Computed values

With r²SCAN, we obtain for Sc4Bi3Se (Cmmm) a bulk modulus B_0 of 68 GPa. Calculations on NbV2O6 (P1) with r²SCAN+U yield a bulk modulus B_0 of 150 GPa. With r²SCAN, we obtain for MnCo4Ga5 (P4/mmm) a bulk modulus B_0 of 154 GPa. With r²SCAN, we obtain for Ti2CuAl5 (Pbam) a bulk modulus B_0 of 123 GPa. Calculations on Nb2CuAl3 (R-3m) with r²SCAN yield a bulk modulus B_0 of 163 GPa. Calculations on Hf4AlC2 (Cmcm) with r²SCAN yield a bulk modulus B_0 of 168 GPa. With r²SCAN, we obtain for Y3AlO (Pm-3m) a bulk modulus B_0 of 89 GPa. With r²SCAN, we obtain for Y8ZrN6 (R-3) a bulk modulus B_0 of 108 GPa. Calculations on Y2Cr2O7 (I41/a) with r²SCAN+U yield a bulk modulus B_0 of 209 GPa. Calculations on CaNi2F6 (P-31m) with r²SCAN+U yield a bulk modulus B_0 of 88 GPa. With r²SCAN, we obtain for ScAl2Ge2 (P-3m1) a bulk modulus B_0 of 81 GPa. Calculations on WRh3 (P63/mmc) with r²SCAN yield a bulk modulus B_0 of 312 GPa. With r²SCAN, we obtain for Au4Tl2Sb (P-1) a bulk modulus B_0 of 52 GPa. Experimentally, Zn2V2O7 (C2/c) has a bulk modulus of 58 GPa (powder, synchrotron XRD under pressure). Calculations on Zn2V2O7 (P21/c) with r²SCAN yield a bulk modulus B_0 of 107 GPa. Calculations on ZnMnTi2O6 (R3) with r²SCAN+U yield a bulk modulus B_0 of 182 GPa. Calculations on Bi3OTe3 (P63/m) with r²SCAN+rVV10 yield a bulk modulus B_0 of 42 GPa.